Task: estimate the rSCAN result for Au2 Nd1 Sn2 [I4/mmm].
Answer: net moment 0.70 μB per atom

Q: What does WC give for cubic perovskite calcium hafnate [Pm-3m] (external pressure of 6 GPa) (remark: doubtful)?
A: The hole mass (harmonic mean over directions) is 1.253 m_e.

Task: estimate the PET-OMat-S (machine-learned potential) result for Cd1 S2 Te1 Zn2 [P3m1] ((11-20)-plane biaxial strain: -1%).
Answer: volume 24.8 Å³ per atom

Task: estimate the PET-MAD-S 1.6 (machine-learned potential) result for As7 Ga4 In3 [R3m].
Answer: volume 25.2 Å³ per atom

Q: What does PBE give for Au1 Cu1 Sn2 [P-3m1] (-2.4% (10-10) biaxial strain, out-of-plane dimension fixed)?
A: The density of states within about 0.2 eV of the Fermi level is 0.321 states/eV per atom, the mean Fermi velocity is 11.32 10⁵ m/s, the energy relative to the unstrained cell is 14.45 meV/atom and the mean in-plane stress, positive in tension is -4.712 GPa.

Task: estimate the PBEsol result for Ge2 Si1 [Imm2] (external pressure of 4 GPa).
Answer: lowest optical phonon at the zone centre (negative if imaginary) 76.15 cm⁻¹

Q: What does PBEsol give for O4 Sn1 Zr1 [Cmmm] ((010)-plane biaxial strain: -2%) (remark: doubtful)?
A: The strain normal to the (010) plane is 0.681 %.

Q: What does PET-OMat-S+D3(BJ) (machine-learned potential) give for Al6 Ga2 N1 P7 [Cm] (strained +3% in shear between [001] and [010])?
A: The energy relative to the unstrained cell is 2.153 meV/atom and the shear stress is 1.228 GPa.

Task: estimate the PET-OMat-S (machine-learned potential) result for C1 In1 Sc1 Ta1 [P-6m2].
Answer: bulk modulus 116 GPa

Task: estimate the PBE result for Hg2 Pb1 Te4 Zn1 [Pmm2] ((001)-plane biaxial strain: +1%).
Answer: energy relative to the unstrained cell 0.621 meV/atom and mean in-plane stress, positive in tension 0.257 GPa

Task: estimate the r²SCAN result for low-temperature 4H-strontium manganite.
Answer: net moment 0.00 μB per atom

Task: estimate the SevenNet-0 (machine-learned potential) result for Co3 Fe2 Ni2 Pt7 [P4mm].
Answer: volume 13.5 Å³ per atom

Task: estimate the PET-OMAD-S (machine-learned potential) result for an atomically thin sheet of WTe<sub>2</sub> (tungsten ditelluride).
Answer: mean in-plane Young's modulus of the sheet 89.77 N/m

Task: estimate the PET-OMat-S (machine-learned potential) result for Cu12 Sb1 Sn3 [Pmm2].
Answer: volume 14.6 Å³ per atom

In the lab, unstrained MnS (Fm-3m) shows an ordered moment of 4.54 μB (powder, for Mn, 4.2 K, neutron diffraction).
Q: What does r2SCAN+rVV10 give for MnS (manganese sulfide) [I-4m2] ((001)-plane biaxial strain: -1%)?
A: The largest spin moment on one atom is 4.235 μB.

Experimentally, CuCl (sphalerite, F-43m) has a band gap of 3.4 eV (4.2 K, direct).
Task: estimate the r²SCAN result for CuCl (copper(I) chloride) [P4/nmm].
Answer: calculated band gap 1.56 eV

Q: What does HSE06@PBE give for SnGeO4 [Cmmm]?
A: The calculated band gap is 2.76 eV.

Q: What does rev-vdW-DF2 give for CuGeO2 [P4/nmm] (on the lattice of SnGeO2) (remark: doubtful)?
A: The density of states within about 0.2 eV of the Fermi level is 0.257 states/eV per atom.

Task: estimate the PBE result for C1 Hf1 Si1 Sn1 [Pmm2] (remark: without LO-TO splitting).
Answer: top optical phonon 799 cm⁻¹

Q: What does r²SCAN give for Mg2 Se1 Te3 Zn2 [Fmm2] (-1.5% uniaxial deformation along [100], cell otherwise fixed)?
A: The energy relative to the unstrained cell is 1.644 meV/atom and the uniaxial stress, positive in tension is -1.166 GPa.

Experimentally, ZrN (Fm-3m) has a volume of 11.99 Å³/atom (diffraction).
Q: What does PBE give for ZrN [P63/mmc]?
A: The volume is 12.1 Å³ per atom.

Measurements on unstrained WO3 (P21/c) find a smallest direct gap of 3.5 eV (direct optical gap, photoelectrochemical).
Q: What does PBE give for WO3 [P4/nmm] (+1.5% shear strain between [001] and [110])?
A: The calculated smallest direct gap is 0.592 eV.

Task: estimate the PW91 result for Ga1 In1 Se3 [R-3c] (remark: doubtful: it includes the strain energy of another functional's geometry).
Answer: energy of formation -0.33 eV per atom

Task: estimate the PBEsol result for Pb7SeTe6 [C2/m] (-0.8% biaxial strain in the (001) plane).
Answer: calculated smallest direct gap 0.537 eV

Q: What does PBEsol give for Cd1 Cu4 S8 Sn2 Zn1 [P-42m]?
A: The lattice constant a is 5.452 Å, the lattice constant c is 10.82 Å, the density is 4.780 g/cm³, the mean distance to the nearest neighbour is 2.318 Å, the shortest distance from Sn to its first shell of neighbours is 2.446 Å and the longest distance from Sn to its first shell of neighbours is 2.446 Å.

In experiments on HgSe (F-43m), the volume is 28.15 Å³/atom (diffraction).
Q: What does PET-OMAD-S (machine-learned potential) give for cinnabar-phase mercury selenide?
A: The volume is 22.9 Å³ per atom.

Task: estimate the r2SCAN+D3(BJ) result for S1 Se1 Ta1 [R3m] (remark: doubtful).
Answer: density 7.787 g/cm³, lattice constant a 3.383 Å and lattice constant c 18.85 Å

Experiment gives unstrained WS2 (3R, R3m) an optical gap of 2.07 eV.
Q: What does HSE06@PBE give for 3R-tungsten disulfide [R3m] (uniaxial strain ε = -1.6% along [11-20])?
A: The calculated band gap is 1.36 eV.

Experiment gives AgInS2 (I-42d) a Debye temperature of 201 K (chalcopyrite).
Task: estimate the PBE result for tetragonal silver indium sulfide.
Answer: elastic constant C33 64.35 GPa, elastic constant C44 22.80 GPa, Poisson's ratio (Hill average) 0.361, longitudinal speed of sound in a polycrystal 3.953 km/s, transverse speed of sound in a polycrystal 1.845 km/s and elastic Debye temperature 210.8 K

Task: estimate the PET-OMAD-S (machine-learned potential) result for As1 Ge1 P1 Zn1 [R3m] (+2% (0001) biaxial strain, out-of-plane dimension fixed).
Answer: energy relative to the unstrained cell 8.511 meV/atom and mean in-plane stress, positive in tension 3.058 GPa

Task: estimate the GFN1-xTB (tight binding) result for Ge3Sn [P-3m1].
Answer: lowest optical phonon at the zone centre (negative if imaginary) 28.49 cm⁻¹

When RbCl (Fm-3m) is measured, the highest zone-centre phonon is 118 cm⁻¹ (film, far-infrared transmission).
Task: estimate the LDA result for rock-salt rubidium chloride (remark: without LO-TO splitting).
Answer: top optical phonon 138 cm⁻¹